According to PBEsol, TmZnAl in P63/mmc has a calculated band gap of 0.00 eV.
At the OFR2 level, NaPdAu3C6N6 in P312, No. 149 (pressure: 4 GPa) shows a calculated band gap of 0.00 eV.
At the DD-r2SCANH level, SrO in P63/mmc (+2% biaxial strain in the (11-20) plane, other dimensions held) shows a calculated band gap of 5.39 eV. In experiments on unstrained SrO (Fm-3m), the band gap is 5.77 eV.
At the revTPSS level, Zr4TaC5 in I4/m, No. 87 shows a calculated band gap of 0.00 eV.
At the PBEsol level, V7Mo2 in C2/m (+0.75% biaxial strain in the (100) plane) shows a calculated band gap of 0.00 eV.
According to PBEsol+D3(BJ), rock-salt caesium hydride has a calculated band gap of 1.93 eV. As measured, it has a band gap of 4.4 eV (at zero pressure).
According to r²SCAN, Nb2MoAl12 in Cm, No. 8 (uniaxially strained by -1% along [010]) has a calculated band gap of 0.00 eV.
At the HSE06+D3 level, ScSeCl in Pmmn, No. 59 shows a calculated band gap of 2.37 eV.
At the HSE06 level, Zr6PdSe2 in P-62m, No. 189 shows a calculated band gap of 0.00 eV.
According to PBEsol, In4AlPAs4 in Cm, No. 8 (remark: doubtful: the gap is so narrow that the bands may be crossed or inverted) has a calculated band gap of 0.14 eV.
At the OFR2 level, B19 WIr (+2.4% [001] uniaxial strain, lateral dimensions fixed) shows a calculated band gap of 0.00 eV.
At the rev-vdW-DF2 level, NbVI6 in P-31m (+0.75% uniaxial strain along [11-20]) shows a calculated band gap of 0.00 eV.
According to rVV10, C10H10Ru in Pnma (+3% shear strain between [100] and [001]) has a calculated band gap of 3.13 eV.
At the PBEsol level, CaTiGe2O7 in C2 shows a calculated band gap of 3.17 eV.
At the HSE06 level, CuNbO3 in P21/c shows a calculated band gap of 1.83 eV. As measured, CuNbO3 (C2/m) has a band gap of 1.89 eV (powder, diffuse reflectance).
According to r2SCAN-L, Mg2CuScS4 in Fmm2, No. 42 has a calculated band gap of 2.07 eV.
According to HSE06, AgCd2GaS4 in Pmn21 has a calculated band gap of 2.23 eV. As measured, it has an optical gap of 2.15 eV (orthorhombic, 300 K).
At the HSE06 level, Al5Ga3N8 in C222, No. 21 (uniaxially strained by +0.75% along [100]) shows a calculated band gap of 3.78 eV.
At the PBEsol level, CuInW2S8 in C2/c, No. 15 shows a calculated band gap of 0.31 eV.
According to WC, silver gallium diselenide in P-4m2, No. 115 has a calculated band gap of 0.00 eV. Experiment gives AgGaSe2 (I-42d) a band gap of 1.83 eV.
According to LDA, SrCuSeF in P4/nmm, No. 129 has a calculated band gap of 1.20 eV. In the lab, SrCuSeF (P4/nmm) shows a band gap of 2.8 eV (film, UV-vis-NIR optical transmission).
According to PBEsol, Mg3HgZn4S8 in P3m1, No. 156 has a calculated band gap of 1.14 eV.
At the r2SCAN0 level, Ru2As3P in Pm (+2.4% biaxial strain in the (001) plane, other dimensions held) shows a calculated band gap of 1.63 eV.
According to HSE06, potassium hydride in Fm-3m, No. 225 has a calculated band gap of 4.48 eV.